First-principles data

[rev-vdW-DF2] β-GaSe, +1% uniaxial deformation along [0001]: calculated minimum vertical band gap = 0.782 eV; vs measured: unstrained GaSe (P63/mmc): smallest direct gap 1.97 eV (powder, diffuse reflectance)
[HSE06] triclinic CdGa2N2O4Zn3 (space group P1), uniaxially strained by +1.5% along [100], zero transverse strain: calculated minimum vertical band gap = 2.119 eV